HgCdS2 (R-3m) by r2SCAN+rVV10 → computed electronic band gap 1.07 eV
RuGaAl intermetallic (#107) by r2SCAN+rVV10 → computed electronic band gap 0.00 eV
LiIrSn₄ intermetallic (#140) by DFT-r2SCAN → computed electronic band gap 0.00 eV
ErZnGa intermetallic (#186) by DFT-r2SCAN (remark: 4f levels left out) → computed electronic band gap 0.00 eV
LiMgCdIn intermetallic (#166) by DFT-r2SCAN → computed electronic band gap 0.00 eV
RaPdAs2 (Cmcm) by r2SCAN+rVV10 → computed electronic band gap 0.00 eV
NH₃F₈ (#160) by DFT-HSE06 → computed electronic band gap 6.65 eV
thulium oxide iodide (#129) by DFT-HSE06 (remark: 4f levels left out) → computed electronic band gap 4.31 eV
Janus SnSeS (P3m1) by DD-r2SCANH with spin-orbit coupling → computed electronic band gap 1.71 eV [experiment: SnSeS (alloy, P-3m1): band gap 1.59 eV (nanostructure, diffuse reflectance)]
Sr2Hg (I4/mmm) by DFT-r2SCAN → computed electronic band gap 0.00 eV
ZnGaPS (#31) by DFT-HSE06 → computed electronic band gap 2.76 eV
chalcopyrite NaPN2 (I-42d) by DFT-HSE06 → computed electronic band gap 6.17 eV
PbMgTeO₆ (#149) by DFT-HSE06 → computed electronic band gap 1.53 eV
beryllium imide (#129), start: r²SCAN by GW (G₀W₀@r2SCAN) → computed electronic band gap 5.94 eV
ZrOSe (#129) by DD-r2SCANH with spin-orbit coupling → computed electronic band gap 1.27 eV
scandium mononitride (#194) by DFT-r2SCAN → computed electronic band gap 0.15 eV [experiment: ScN (Fm-3m): band gap 0.9 eV]
strontium ruthenium zinc hydride SrRuZnH₆ (#160) by DFT-HSE06 → computed electronic band gap 3.54 eV
iron diantimonide (#58) by DFT-HSE06 → computed electronic band gap 0.00 eV [experiment: band gap 0.05 eV]
ThIrSi (P-6m2) by DFT-r2SCAN → computed electronic band gap 0.00 eV [experiment: ThIrSi (tetragonal, I41md): band gap 0 eV (a metal, no gap)]
V2O5 (C2/m) by r2SCAN+rVV10 → computed electronic band gap 2.37 eV [experiment: V2O5 (orthorhombic, Pmmn): optical gap 2.2 eV (single crystal, optical absorption edge)]
Zr₇B₁₀N₂ (#166) by DFT-r2SCAN → computed electronic band gap 0.00 eV
cadmium silicon diphosphide (#122) by evGW0 → computed electronic band gap 2.22 eV [experiment: band gap 2.2 eV]
SrGaSbO (#160) by DFT-HSE06 → computed electronic band gap 1.67 eV
titanium nitride fluoride (#14) by DD-r2SCANH → computed electronic band gap 2.40 eV
Rb2(N3)Br (R-3m) by DFT-HSE06 → computed electronic band gap 5.07 eV
Cs₂MgSiO₄ (#82) by DFT-HSE06 → computed electronic band gap 5.99 eV
orthorhombic SrSnO3 (Pnma) by DD-r2SCANH with spin-orbit coupling → computed electronic band gap 4.73 eV [experiment: band gap 4.16 eV]
Ca2BiVO6 (Cmc21) by DFT-HSE06 → computed electronic band gap 4.21 eV
epsilon-vanadium oxyphosphate (#9) by GW (G₀W₀@r2SCAN) → computed electronic band gap 3.73 eV
sodium lead oxide Na₂Pb₂O₃ (#15) by DFT-r2SCAN → computed electronic band gap 2.75 eV
BiTe₂Br₄ (#2) by r2SCAN+rVV10 → computed electronic band gap 1.10 eV
thallium gallium selenide (#140) by DFT-HSE06 → computed electronic band gap 0.93 eV [experiment: TlGaSe2 (monoclinic, C2/c): band gap 1.95 eV (indirect)]